DFT results

We ran PBEsol on MnWO4 (manganese(II) tungstate) (P-1) and found that its near-Fermi-level density of states (DOS, window half-width ≈ 0.4 eV) is 0.300 states/eV per atom and its maximum site-projected spin moment is 3.800 μB. Measurements on MnWO4 (P2/c) find an ordered moment of 4.42 μB (for Mn). We ran HSEsol on a sheet of PdZrWSe6 (Cm) (2 layers) and found that its computed band gap is 0.00 eV. When neutral aluminum on the tantalum site (AlTa) in Ta2Zn3Al3 (Pmmm) (simulation box of 32 atoms) is calculated with HSE06, the near-Fermi-level density of states (DOS, window half-width ≈ 0.4 eV) is 0.251 states/eV per atom. We ran HSE12s on TiVSn (I4/mmm) and found that its near-Fermi-level density of states (DOS, window half-width ≈ 0.2 eV) is 0.541 states/eV per atom. We ran r²SCAN on PbSnS2 (C2/m) and found that its atomic volume is 25.6 Å³/atom. We ran PET-OMat-S (machine-learned potential) on the (010) face of Ga5AlP4As2 (Cm) (17.5 Å thick film) and found that its surface energy is 0.62 J m⁻². When L12 PdCu3 (Pm-3m) is calculated with AM05, the near-Fermi-level density of states (DOS, window half-width ≈ 0.4 eV) is 0.380 states/eV per atom. When the (010) face of In2MnNiO6 (P21/c) (8.0 Å thick film) is calculated with vdW-DF2 (remark: doubtful: it includes the strain energy of another functional's geometry), the surface energy is 1.22 J m⁻². When Ni substituting for Cr in YCr2O6 (P-31m) (1 in 6) is calculated with r²SCAN, the near-Fermi-level density of states (DOS, window half-width ≈ 0.4 eV) is 0.379 states/eV per atom, the spin polarisation in the vicinity of the Fermi level is 99.98 %, the cell spin magnetic moment is 7 μB and the maximum site-projected spin moment is 1.538 μB. We ran BLYP on substitutional zirconium on the titanium site (ZrTi) in TiRhCo4 (F-43m) (1 out of 4) (remark: doubtful: it includes the strain energy of another functional's geometry) and found that its substitutional energy is -0.29 eV. When substitutional magnesium on the zinc site (MgZn) in Co3ZnC (R-3m) (1 out of 7) is calculated with BEEF-vdW (remark: doubtful: it includes the strain energy of another functional's geometry), the substitutional energy is -0.21 eV. We ran SOGGA11-X on neutral gallium on the indium site (GaIn) (site 1 of 2) in ordered In0.75Ga0.25P (I-42m) (simulation box of 32 atoms) and found that its computed largest spacing between adjacent energy levels near the Fermi level is 3.211 eV and its computed energy gap between occupied and unoccupied states is 3.211 eV. Measurements on In0.75Ga0.25P (P63mc) find a band gap of 1.6 eV (nanostructure, 10 K, photoluminescence assigned to band-to-band emission).